Simulation summary

Crystal; Space group; System; Method; Remark; Volume [Å³/atom]; lab value
Pd3ZnO6; Cmmm; -1.5% uniaxial strain along [010]; HSE06; -; 11; -
MgIrCuZn; Pmmm; -; SevenNet-l3i5 (machine-learned potential); doubtful: it relaxed to a cell whose proportions differ from the given one's by over 8%; 14; -
Ir1 Mo2 Ni1 Si2; No. 216; -; r2SCAN; -; 15; -
calcium astatide; No. 164; -; r²SCAN+D3(BJ); -; 44; -
A15 trimolybdenum silicide; -; -; PBEsol; -; 14; volume 14.61 Å³/atom (diffraction)
ZrTiIr; Imma; +0.5% biaxial strain in the (001) plane; PET-MAD-S 1.6 (machine-learned potential); -; 18; -
N3 Ti2 Zr1; No. 139; -0.75% axial strain in the [110] direction; PET-OMAD-S (machine-learned potential); -; 10; -
Mg2AlBiO6; R3; +0.8% biaxial strain in the (0001) plane; r2SCAN; -; 11; -
RhAgCu5Al; Pmm2; -; SevenNet-l3i5 (machine-learned potential); -; 13; -
O4 Sn1 Ti1; No. 9; -; LDA; -; 24; -
Cs1 Sb1 Se1 Te1; No. 160; -; PBEsol; -; 35; -
HfFeCo4; F-43m; -; r2SCAN; -; 13; -
arsenic dioxide; No. 53; external pressure of 1.5 GPa; r²SCAN+D3(BJ); -; 13; AsO2 (Pnma) at ambient pressure: volume 13.63 Å³/atom (diffraction)
Co3 Fe1 Ni2; No. 38; -; EAM (force field); -; 11; -
Ag2 Mg1 S1 Sn1 Te3; No. 9; -; PET-OMAD-S (machine-learned potential); -; 30; -
C₁₂H₄F₄Br₂O₂; No. 2; -; LDA; doubtful: the cell isn't fully relaxed; 12; -
Co2 S1 Se2; No. 166; -; rev-vdW-DF2; -; 16; -
C₁₀H₆Br₂CuI₄N₂; No. 2; -; r²SCAN+D3(BJ); -; 18; volume 18.18 Å³/atom (293 K, diffraction)
CO2; Pbcn; -; r²SCAN+D3(BJ)-ATM; -; 14; CO2 (Pa-3): volume 14.82 Å³/atom (150 K, diffraction)
MgSiO3; P21/c; -; PBEsol; -; 11; MgSiO3 (Pbca): volume 10.41 Å³/atom (diffraction)
P2 Pd8 Sb1; No. 12; +0.75% (100) biaxial strain; PET-MAD-S 1.6 (machine-learned potential); -; 16; -
C3 Ti2 V2; No. 160; external pressure of 12 GPa; GFN1-xTB (tight binding); -; 9; -
Cu1 Ir1 W1; No. 107; -; vdW-DF-cx; -; 14; -
Br; I-43m; -; PET-OMat-S+D3(BJ) (machine-learned potential); -; 53; Br (Cmce): volume 32.99 Å³/atom (170 K, diffraction)